HISS+SOC gives BaW2Se6 (space group C2/m, monoclinic) a lowest optical phonon at the zone centre (negative if imaginary) of 16.60 cm⁻¹.
PET-MAD-S 1.6+D3(BJ) (machine-learned potential) gives HgB2C8N8 (space group P-3m1) a lowest optical phonon at the zone centre (negative if imaginary) of 41.55 cm⁻¹.
PET-OMAD-S (machine-learned potential) predicts that ScAlN2 (space group I41/amd) (+0.75% biaxial strain in the (001) plane) has an energy relative to the unstrained cell of 1.373 meV/atom and a mean in-plane stress, positive in tension of 2.932 GPa.
DFT-HSE06 gives TiTa2C3 (space group Immm, orthorhombic) (remark: without LO-TO splitting) a highest zone-center phonon frequency of 694 cm⁻¹.
mBEEF predicts that CuSn2 (space group Fm-3m) (remark: doubtful) has a density of states within about 0.2 eV of the Fermi level of 0.476 states/eV per atom and a mean Fermi velocity of 11.07 10⁵ m/s.
PBE0 predicts that tetragonal zircon bismuth orthovanadate has a calculated band gap of 4.59 eV.
DFT-r2SCAN gives MgZn2O3 (space group I4/mmm, tetragonal) (+2.25% equibiaxial strain in (001)) an energy relative to the unstrained cell of 7.280 meV/atom and a mean in-plane stress, positive in tension of 5.137 GPa.
PET-OMat-S (machine-learned potential) gives Pb3Ge5 (space group Amm2, orthorhombic) (with the lattice vectors of Sn3Ge5) (remark: without LO-TO splitting) a highest zone-center phonon frequency of 244 cm⁻¹.
PET-OMat-S (machine-learned potential) predicts that TaMo4W (space group Amm2) has a shear modulus (Hill average) of 108.3 GPa, a Young's modulus (Hill average) of 283.8 GPa, a highest zone-centre vibration of the computed cell of 244.3 cm⁻¹, an energy of mixing from Ta5W and Mo5W in the Cmmm structure of -81.51 meV/atom, a Poisson's ratio (Hill average) of 0.311 and a longitudinal speed of sound in a polycrystal of 5.553 km/s.
LAK predicts that Al4N3P (space group Pm, monoclinic) has a calculated band gap of 1.41 eV.
DFT-HSE06 gives Nb2CrFe (space group Fm-3m, cubic) a bulk modulus of 230 GPa.
r²SCAN+D4 gives In3GaAlP5 (space group R3m) (remark: doubtful: it includes the strain energy of another functional's geometry) a formation energy of -0.43 eV per atom.
PBEsol+DMFT predicts that CaIrCoSi2 (space group I-4m2, tetragonal) has a largest lasting moment of a d shell in the paramagnet of 0.070 μB, a largest instantaneous moment of a d shell of 1.355 μB and a mass enhancement of the quasiparticles of 1.123.
PET-MAD-S 1.6 (machine-learned potential) predicts that stannite-type Cu2ZnGeTe4 has a formation energy of -0.24 eV per atom.
evGW@r²SCAN gives CdIn2SiN4 (space group I-42m) (at 15 GPa) a calculated smallest direct gap of 2.633 eV.
LAK predicts that Ra2ZrSnO6 (space group Fm-3m, cubic) has a volume of 15.3 Å³ per atom.
rSCAN predicts that ZrAlGe (space group P-62m) has a volume of 17.6 Å³ per atom.
optPBE-vdW predicts that cubic lead difluoride has a highest zone-centre vibration of the computed cell of 319.8 cm⁻¹.
DFT-r2SCAN predicts that AuSn2In (space group I4/mmm, tetragonal) (remark: doubtful) has a mean Fermi velocity of 11.58 10⁵ m/s.
DFT-PBEsol gives tellurium (space group Pm-3m, cubic) (under 4.5 GPa) a density of states within about 0.2 eV of the Fermi level of 0.515 states/eV per atom, a mean Fermi velocity of 16.65 10⁵ m/s, a Drude plasma energy (mean over directions) of 11.40 eV and a resistivity times mean free path, ρλ (mean over directions) of 6.316 10⁻¹⁶ Ω m².
DFT-HSE06 gives zincblende magnesium selenide (space group F-43m, cubic) a calculated band gap of 3.65 eV. Measurements on it find a band gap of 4.0 eV (zincblende).
DFT-r2SCAN gives Mg4NiRh (space group Cmmm, orthorhombic) ((010) biaxial strain, ε∥ = -3%, ε⊥ = 0) (remark: without LO-TO splitting) a highest zone-center phonon frequency of 343 cm⁻¹.
rSCAN gives CsHSe (space group P21/m, monoclinic) a mean electron effective mass of 0.37 electron masses.
DFT-HSE06 gives BePb3S4 (space group C2/m, monoclinic) a formation energy of -0.56 eV per atom.
PET-MAD-S 1.6 (machine-learned potential) predicts that TiWAlC (space group P-3m1, trigonal) (remark: without LO-TO splitting) has a highest zone-center phonon frequency of 631 cm⁻¹.
DFT-PBEsol gives HfNH (space group F-43m, cubic) a lowest optical phonon at the zone centre (negative if imaginary) of 392.8 cm⁻¹.
DFT (LDA) gives Br (space group P21/c) a volume of 28.0 Å³ per atom. As measured, Br (Cmce) has a volume of 32.57 Å³/atom (123 K, diffraction).
DFT-PBEsol predicts that Na3Ag2AuCl6 (space group C2/m, monoclinic) has a volume of 27.4 Å³ per atom.
DFT-HSE06 predicts that Sn6STe5 (space group P-3m1, trigonal) (under 2 GPa) has a calculated band gap of 0.00 eV.
MACE-MPA-0+D3(BJ) (machine-learned potential) predicts that Hg5S4Te (space group R3m, rhombohedral) has a formation energy of -0.16 eV per atom.
DFT-PBEsol predicts that CsLiTe (space group P-6m2, hexagonal) has a formation energy of -1.02 eV per atom.
DFT (LDA) predicts that Ga2B2AsSb3 (space group R3m, rhombohedral) has a density of states within about 0.2 eV of the Fermi level of 0.067 states/eV per atom.